PbBe₃TeSSe₂ in Cm, monoclinic / PBEsol (remark: without LO-TO splitting) / highest optical phonon frequency at Γ: 495 cm^-1
EuGe2-type barium silicide, +2.4% strain along the [0001] axis, no transverse cell relaxation / HSE06 (remark: without LO-TO splitting) / highest optical phonon frequency at Γ: 407 cm^-1 [experiment: BaSi2 (orthorhombic, Pnma): highest zone-centre phonon = 486 cm⁻¹ (film, Raman microscopy)]
YAuIn in P6̄2m, hexagonal, in the YPdIn lattice / PET-MAD-S 1.6 (machine-learned potential) (remark: without LO-TO splitting) / highest optical phonon frequency at Γ: 182 cm^-1
scandium dioxide in C2/m, monoclinic, +3% strain along the [100] axis, no transverse cell relaxation / HSE06 (remark: without LO-TO splitting) / highest optical phonon frequency at Γ: 1013 cm^-1
nickel monogermanide in P4/nmm, tetragonal, (110) in-plane biaxial strain of -1.5% / HSE06 (remark: without LO-TO splitting) / highest optical phonon frequency at Γ: 304 cm^-1
monoclinic barium carbonate, at 4 GPa / PBEsol (remark: doubtful: it relaxed to a cell whose proportions differ from the given one's by over 8%; without LO-TO splitting) / highest optical phonon frequency at Γ: 1446 cm^-1 [experiment: BaCO3 (Pnma) at ambient pressure: highest zone-centre phonon = 1520 cm⁻¹ (unpolarised Raman)]
Cu₃AsSe₄ in P4̄3m, cubic, at 0.5 GPa / LDA (remark: without LO-TO splitting) / highest optical phonon frequency at Γ: 237 cm^-1
VW2CN2 in C2, at 5 GPa / r²SCAN (remark: without LO-TO splitting) / highest optical phonon frequency at Γ: 738 cm^-1